Computed values

| Formula | Space group | System | Method | Result | measured |
|---|---|---|---|---|---|
| Mo3S8W | Imm2, no. 44 | - | optB88-vdW | harmonic average of the effective mass of holes over crystal directions 0.808 mₑ | - |
| MoNbW | P3m1, no. 156 | - | DFT (PBE) | atomic volume 16.5 Å3/atom | - |
| BaO4RuSr | I4mm, no. 107 | (001)-plane biaxial strain: -1.5% | DFT (PBEsol) | calculated energy gap 0.00 eV | - |
| B2 AlRu | - | - | DFT-LDA | bulk modulus B 232 GPa | bulk modulus 208 GPa (polycrystal, experimental column of Table 8) |